DFT results

Task: estimate the PET-MAD-S 1.6 (machine-learned potential) result for Ga2CS (space group R3m).
Answer: cell volume per atom 16 Å³ per atom

Task: estimate the MACE-MPA-0 (machine-learned potential) result for NbSiAs (space group P4/nmm).
Answer: cell volume per atom 16 Å³ per atom
As measured, it has a volume of 16.04 Å³/atom (diffraction).

Task: estimate the PBE result for GaBSb2 (space group R3m).
Answer: cell volume per atom 24 Å³ per atom

Task: estimate the LDA result for Sn8Sb4Br3Cl (space group R-3m).
Answer: cell volume per atom 29 Å³ per atom

Task: estimate the PBEsol result for Ba4Cl3F5 (space group Pm).
Answer: cell volume per atom 23 Å³ per atom

Q: What does MACE-MPA-0 (machine-learned potential) give for HfZrNbGeO8 (space group P222)?
A: The cell volume per atom is 11 Å³ per atom.

Task: estimate the PBE result for GeC2O6 (space group C222).
Answer: cell volume per atom 11 Å³ per atom

Q: What does PBEsol give for D019 WIr3 (space group P63/mmc)?
A: The cell volume per atom is 14 Å³ per atom.
Experiment gives it a volume of 14.35 Å³/atom (diffraction).